DFT results

We ran PBE+D3(BJ) on monoclinic Li<sub>2</sub>P<sub>3</sub> (C2/m) (at 3 GPa) and found that its atomic volume is 16.8 Å^3/atom.
When hexagonal MoSSe (P-6m2) is calculated with PET-MAD-S 1.6+D3(BJ) (machine-learned potential), the atomic volume is 19.1 Å^3/atom.
When monoclinic SrCaAl<sub>4</sub>Si<sub>4</sub> (P2/m) (-2% biaxial strain in the (001) plane) is calculated with PBE, the atomic volume is 21.4 Å^3/atom.
When tetragonal NbNiAl<sub>2</sub> (I-4m2) is calculated with MACE-MPA-0 (machine-learned potential), the bulk modulus B<sub>0</sub> is 148 GPa.
We ran PBE on orthorhombic LuFe<sub>2</sub>Ga (Pnma) and found that its formation energy is -0.14 eV per atom.
We ran r²SCAN on orthorhombic Tl<sub>2</sub>Ga<sub>2</sub>SeTe<sub>3</sub> (Pmm2) (at 4.5 GPa) and found that its atomic volume is 26.0 Å^3/atom.
When 4H-Si (P63/mmc) is calculated with GFN1-xTB (tight binding), the atomic volume is 22.0 Å^3/atom. Experimentally, Si (Fd-3m) has a volume of 20.02 Å³/atom (298 K, diffraction).
We ran PBEsol on tetragonal Ba<sub>2</sub>ZrTe<sub>4</sub> (I4/mmm) (-0.8% biaxial strain in the (001) plane) and found that its strain perpendicular to the (001) plane is 0.513 %.
When y-YPS is calculated with PBEsol (remark: without LO-TO splitting), the highest phonon wavenumber at q = 0 (without LO–TO splitting) is 1027 1/cm.
When rhombohedral nitrate of soda (NaNO<sub>3</sub>) (R32) (+2.25% shear strain between [1-100] and [0001]) is calculated with GW (G0W0@PBE), the theoretical energy band gap is 7.22 eV.
We ran rigid-ion Morse (force field) on orthorhombic Ba<sub>2</sub>SrZr<sub>3</sub>O<sub>9</sub> (Pmm2) (remark: doubtful) and found that its atomic volume is 14.6 Å^3/atom.
We ran GW (G0W0@PBE) on CuPt-ordered Ga<sub>2</sub>PAs and found that its theoretical minimum direct energy gap is 1.530 eV. In the lab, GaP0.5As0.5 (alloy, F-43m) shows a smallest direct gap of 2.04 eV (polycrystal, 1e+17 carriers per cm³, 300 K, electroreflectance).
We ran revPBE on orthorhombic SrCoOS (Pmmm) and found that its atomic volume is 18.9 Å^3/atom.
When tetragonal In<sub>4</sub>AlP<sub>5</sub> (I-4) is calculated with LDA, the theoretical energy band gap is 0.71 eV. Experiment gives Al0.2In0.8P (P63mc) a band gap of 1.8 eV (nanostructure, 300 K, broad cathodoluminescence peak assigned to the shell).
We ran PBE+U on monoclinic Sb<sub>4</sub>FeAl<sub>7</sub>O<sub>18</sub> (P2) and found that its formation energy is -2.74 eV per atom.
We ran PBEsol on cubic barium metatitanate and found that its bulk modulus B<sub>0</sub> is 179 GPa. Experimentally, BaTiO3 (Pm-3m) has a bulk modulus of 200 GPa (cubic perovskite).